{"compound": "triclinic AuGaTe2", "space_group": "P1", "method": "PET-OMat-S+D3(BJ) (machine-learned potential)", "volume [Å³/atom]": 28.1}
{"compound": "hexagonal Ta4Ru3", "space_group": "P6/mmm", "method": "HSE12s+SOC", "computed band gap [eV]": 0.00}
{"compound": "tetragonal BaZn2GeGa", "space_group": "I4mm", "method": "r²SCAN", "formation energy [eV/atom]": -0.43}
{"compound": "rhombohedral Pb3SnSTe3", "space_group": "R3m", "method": "r2SCAN+rVV10", "volume [Å³/atom]": 31.4}
{"compound": "tetragonal WO3", "space_group": "P-42_1m", "system": "+1.5% biaxial strain in the (001) plane", "method": "GGA-PBEsol", "lowest optical phonon at the zone centre (negative if imaginary) [cm⁻¹]": 54.71}
{"compound": "tetragonal MgCu2SiS4", "space_group": "I-42m", "system": "+1.5% biaxial strain in the (001) plane", "method": "r²SCAN", "static dielectric constant": 8.4}
{"compound": "NaZnP", "space_group": "P-6m2", "method": "TASK", "hole mass (harmonic mean over directions) [m_e]": 0.281}
{"compound": "tetragonal Fe2As", "space_group": "P4/nmm", "method": "GGA-PBEsol", "volume [Å³/atom]": 12.3, "measured": "volume 13.10 Å³/atom (diffraction)"}